According to HSE06 on r2SCAN geometries, cubic In2O3 (space group Ia-3) in which Hf replaces 3.12% of the In atoms (9.5×10²⁰ cm⁻³) (periodic supercell, dopant charge state q = 0, site next to 6 O, undoped r2SCAN cell parameters, site point group 2, SOC not included) (remark: not checked against measurements; another form is close in energy, and other methods may prefer it) has a VBM shift upon doping, with host-core alignment of -0.049 eV, a retained spectral weight at the valence band maximum (VBM) of 94 %, a Hf character at the top of the valence band of 0.0 %, a ΔEC on doping (host-core aligned) of -0.056 eV, a spectral weight retained by the conduction band edge of 99 % and a Hf character of the CBM of 0.8 %.
According to r2SCAN+rVV10, TiO2:Sb,N (rutile, 1 Sb_Ti + 1 N_O in 8 f.u.) (stress-free Imm2 phase, lowest-energy configuration sampled) (remark: not checked against measurements) has a mean distance between antimony and its coordinating neighbours of 1.994 Å, a shortest Sb–ligand distance of 1.975 Å, an effective coordination number (ECoN) of Sb of 6, a largest Sb displacement magnitude u_max from ideal positions of 0.01 Å, a mean distance between titanium and its coordinating neighbours of 1.958 Å and a shortest Ti–ligand distance of 1.870 Å.
At the collision-limit rate theory on r2SCAN-D4//ωB97X-D3(BJ) level, the gas-phase ligand exchange TiCl4 + AlI3 → TiCl3I + AlClI2 (remark: not checked against measurements; no saddle was found, and the real rate may be far lower) shows a base-10 logarithm of an upper limit to the limiting high-pressure rate constant k∞ in cm³ molecule⁻¹ s⁻¹ at 100 °C of -9.7, a base-10 logarithm of an upper limit to the limiting high-pressure rate constant k∞ in cm³ molecule⁻¹ s⁻¹ at 200 °C of -9.7, a base-10 logarithm of an upper limit to the limiting high-pressure rate constant k∞ in cm³ molecule⁻¹ s⁻¹ at 300 °C of -9.6 and a base-10 logarithm of an upper limit to the limiting high-pressure rate constant k∞ in cm³ molecule⁻¹ s⁻¹ at 400 °C of -9.6.
At the r2SCAN+rVV10 level, GaEt3 adsorbed on bare CoSi2(111), ending in a Si-Co-Si trilayer (coverage 0.91 × 10¹⁴ cm⁻², molecular state) (remark: at best metastable, as a reacted form is lower in r2SCAN+rVV10) shows a sum of the net atomic Bader charges over the adsorbate of -0.10 e and a change in surface work function due to the adsorbate of -0.10 eV.
At the HSE06 ΔSCF level, an O atom (bonded to 1 Si at 1.61 Å and 2 In at 2.17 to 2.22 Å; 0.5 Å into the amorphous InGaZnO4 from the interface) in a stack of a-SiO2/a-InGaZnO4 stack (model 2) (remark: atoms' shifts narrowly missed their lab check; one small model of the interface) shows a ΔEB(O 1s) referenced to the average line position inside the a-InGaZnO4 layer of 0.87 eV.
At the r2SCAN molecular dynamics level, the recoil ejection of F from the surface of HF-modified H:Si(100)-(2×1) (0.8 added HF/nm², originally one H per dimer atom) (7.33 eV F recoil perpendicular to and away from the surface, outermost site, 1 F–Si surface bond, cell area 1.18 nm², 0 K, one run) shows an upward displacement of the F atom at 75.3 fs of 3.53 Å.
According to r2SCAN+rVV10, CO/Rh(111), clean surface (coverage 1.01 × 10¹⁴ cm⁻², molecular state) has a surface deformation energy of 0.11 eV, an energy cost of distorting the adsorbate from its free geometry to its adsorbed geometry of 0.17 eV, an E_int between the deformed adsorbate and surface of -2.52 eV, a nonlocal dispersion component of E_ads of -0.18 eV, a ΔZPE_ads of 0.05 eV and a harmonic wavenumber of the highest-frequency adsorbate mode of 1776 cm^-1.
At the DD-RSH-CAM level, the point defect P_i in InN (remark: the guest may have taken a host atom's site) shows a r_min(P–N), charge state q = +5 of 1.68 Å.
According to r2SCAN+rVV10, monoclinic (P21/c) ZrO2 with Lu on 6.25% of the cation sites and Nb on 6.25% of the cation sites (stress-free, one quasi-random Zr28Lu2Nb2O64 cell) (remark: not checked against measurements) has a mean electronic dielectric constant of 4.95.
According to RPBE, Ni2In3 (P-3m1) has a unit cell dimension a of 4.493 Å and a c of 5.4004 Å. In the lab, it shows a = 4.39 Å (experimental value quoted from a crystallographic compilation).
At the r2SCAN+rVV10 level, m-HfO2(001) with 7.6 bridging OH nm⁻², after F substitution of 5.7 OH nm⁻² (surface area of 1.05 nm² per cell) (remark: from a provisional projection) shows a mean ICOHP for F-Hf pairs where the added F binds to 2 Hf of -3.99 eV and a mean ICOBI per F–Hf bond, added F with 2 Hf neighbours of 0.40.
According to ωB97M-V//r2SCAN+rVV10, (cyclopentadienyl)tris(dimethylamido)hafnium adsorbed on a full inhibitor layer of acetic acid (bound by AcOH + NH2* → C2H3O2* + NH3; 4.3 per nm²) on a-Si3N4 surface bearing 4.3 NH2 groups and 4.3 NH groups per nm² (A = 1.16 nm² per cell) (remark: not checked against measurements; one patch of a glass that a learned potential made; the slab has a lower form) has a molecular ΔE_ads (negative for binding) of -1.00 eV.